First-principles data

Formula & Space group & Functional & Remark & Result & experiment \\
\hline
NaO2 & Pnnm & HSE06 & - & computed direct band gap 2.62 eV & - \\
F1 H2 O2 Sm1 & Pm, monoclinic & vdW-DF-cx & 4f levels left out & computed direct band gap 4.72 eV & - \\
β-platinum dioxide & Pnnm, orthorhombic & HSE06 & - & computed direct band gap 2.04 eV; volumetric mass density 11.90 g cm⁻³; energy relative to competing phases -151 meV/atom & PtO2 (P-3m1): density 10.2 g/cm³ \\
Al1 La2 Lu1 O6 & C2/m, monoclinic & HSE06 & - & computed direct band gap 5.48 eV & - \\
Na2BeSiO4 & Pc & r2SCAN & - & computed direct band gap 5.45 eV & - \\
LaThTaO6 & Cc & HSE06 & - & computed direct band gap 5.63 eV & - \\
orthorhombic Ca2Si & Pnma & HSE06 & - & computed direct band gap 0.67 eV & band gap 0.9 eV (298 K, from conductivity slope or optical absorption edge, not stated which) \\
Cl6 Cr1 Mn2 & Pnnm, orthorhombic & r2SCAN+U & - & computed direct band gap 1.44 eV & - \\
Fe1 H6 Li1 Y1 & F-43m, cubic & HSE06 & - & computed direct band gap 4.03 eV & - \\
HgSiF6 & R-3 & HSE06 & - & computed direct band gap 5.54 eV & - \\
RbNa2AuO2 & Pnnm & r2SCANh & - & computed direct band gap 3.33 eV; volumetric mass density 5.34 g cm⁻³; energy relative to competing phases -19 meV/atom & - \\
Na2ThS3 & Immm & HSEsol & - & computed direct band gap 3.45 eV; volumetric mass density 4.45 g cm⁻³; energy relative to competing phases 16 meV/atom & - \\
BaThO$_3$ (barium thorate) & Pnma, orthorhombic & HSE06 & - & computed direct band gap 5.54 eV & - \\
rocksalt cobalt(II) oxide & - & HSE06 & - & computed direct band gap 4.22 eV & - \\
Ca3 O9 Tl4 & C2/m, monoclinic & HSE06 & - & computed direct band gap 2.11 eV & - \\
BaS$_2$ (barium disulfide) & C2/c, monoclinic & HSE06 & - & computed direct band gap 2.75 eV & - \\
Cd5Te3Se2 & R3m & HSE06 & - & computed direct band gap 1.05 eV & - \\
Br4 Cl3 Mo2 Rb1 & P2/c, monoclinic & r2SCAN+rVV10 & - & computed direct band gap 2.10 eV & - \\
Al1 In1 Mg1 Te4 & I-4, tetragonal & HSEsol & - & computed direct band gap 2.39 eV; volumetric mass density 4.80 g cm⁻³ & - \\
Ag1 Lu2 Nb1 O6 & Pnnm, orthorhombic & HSE06 & - & computed direct band gap 3.97 eV & - \\
AgCuF6 & R-3 & PBE & - & computed direct band gap 0.46 eV & - \\
thortveitite-type Mg2As2O7 & C2/m & HSE06 & - & computed direct band gap 5.52 eV & - \\
SrIBr (strontium bromide iodide) & Pnma, orthorhombic & HSE06 & - & computed direct band gap 4.62 eV & optical gap 5.7 eV (78 K) \\
Cu3 In3 Se8 Si1 & P-4, tetragonal & HSE06 & - & computed direct band gap 1.43 eV & - \\
LiAlS$_2$ (lithium aluminum disulfide) & R-3m, rhombohedral & r2SCANh & - & computed direct band gap 4.24 eV; volumetric mass density 2.57 g cm⁻³; energy relative to competing phases 72 meV/atom & - \\
MgGa2Te4 & I-42m & HSE06 & - & computed direct band gap 1.24 eV & - \\
Cs1 Lu1 S3 Zn1 & Cmcm, orthorhombic & HSE06 & - & computed direct band gap 3.79 eV & - \\
Cl6 Li2 Tc1 & R-3, rhombohedral & HSE06 & - & computed direct band gap 3.31 eV & - \\
Na1 Sb1 & P2$_1$/c, monoclinic & HSE06 & - & computed direct band gap 1.11 eV & band gap 0.82 eV \\
Li1 O6 Ru1 W1 & Pbcn, orthorhombic & HSE06+D3 & - & computed direct band gap 2.08 eV; volumetric mass density 6.87 g cm⁻³ & - \\
Cr1 F6 Nb1 & P-1, triclinic & r2SCAN+U & - & computed direct band gap 1.00 eV & - \\
Br1 Sb1 Sr2 & R-3m, rhombohedral & HSE06 & - & computed direct band gap 1.61 eV & - \\